Computed values

WSe2 (space group C2/m, monoclinic)
functional: r²SCAN+rVV10
formation energy: -0.52 eV/atom
experimental value: WSe2 (P63/mmc): formation enthalpy = -185.3 kJ/mol, or -0.6402 eV/atom (298 K)

Ba4InSn3 (space group Pmm2, orthorhombic)
functional: r2SCAN
formation energy: -0.79 eV/atom

TlTaI2Cl6 (space group P-1, triclinic)
functional: r²SCAN+rVV10
formation energy: -1.24 eV/atom

LiMg4Sn2 (space group P4/mmm, tetragonal)
functional: PBEsol
formation energy: -0.19 eV/atom